Within LDA+U, the (11-20) facet of 2H delafossite CuInO2 (d_slab = 5.0 Å) is found to have an ionization potential of 5.17 eV. Within GGA-PBE, the (001) facet of rock salt SrO (d_slab = 13.0 Å) is found to have an ionization potential of 3.58 eV. Within HSE, the (110) facet of GaSb (d_slab = 4.3 Å) is found to have an ionization potential of 5.21 eV. In the lab, the (110) surface of GaSb (F-43m) shows an ionisation energy of 4.76 eV (single crystal, (110) face, photoelectric threshold). Within WC, a nanosheet of SnPtSe3S (remark: doubtful) is found to have an ionization potential of 5.52 eV. The (100) facet of ferroelectric orthorhombic ZrO2 (d_slab = 5.3 Å) was studied in GGA-PBE, where its ionization potential equals 7.27 eV. The (11-20) surface of Ga2SbBi (space group R3m) (11.2 Å film) was studied in r²SCAN, where its ionization potential equals 4.40 eV. The (010) surface of AlNbO4 (space group Cmmm) (13.2 Å film) was studied in r²SCAN, where its ionization potential equals 7.42 eV. Within GGA-PBE, the (11-20) facet of SrZn2N2 (space group P-3m1) (d_slab = 3.6 Å) is found to have an ionization potential of 3.16 eV. The (001) facet of KF (space group Fm-3m) (d_slab = 8.1 Å) was studied in GGA-PBE, where its ionization potential equals 5.99 eV. As measured, KF (Fm-3m) has an ionisation energy of 10.44 eV (photoelectric threshold). The (11-20) facet of ScAlO3 (space group R3c) (d_slab = 5.1 Å) was studied in GGA-PBE, where its ionization potential equals 6.52 eV. A nanosheet of PbBr2 (space group P3m1) (4-layer stack) was studied in HSE06@PBE (remark: doubtful), where its ionization potential equals 7.30 eV. The (11-20) surface of Na2Li2TeSe (space group R3m) (9.4 Å film) was studied in PBEsol+D3(BJ), where its ionization potential equals 4.47 eV. The (100) surface of In3Ga2P3As2 (space group Imm2) (8.3 Å film) was studied in GGA-PBE, where its ionization potential equals 5.01 eV. Within GGA-PBEsol, the (11-20) facet of delafossite AgAlO2 (space group R-3m) (d_slab = 4.4 Å) is found to have an ionization potential of 5.47 eV. Within PBE0@PBE, a nanosheet of GeI2 (space group R-3m) (3-layer stack) is found to have an ionization potential of 6.47 eV. Within PBEsol+D3(BJ), a nanosheet of GaS (space group R-3m) (4-layer stack) is found to have an ionization potential of 5.62 eV. Experimentally, GaS (P63/mmc) has an ionisation energy of 6.5 eV (ultraviolet photoemission in ultrahigh vacuum).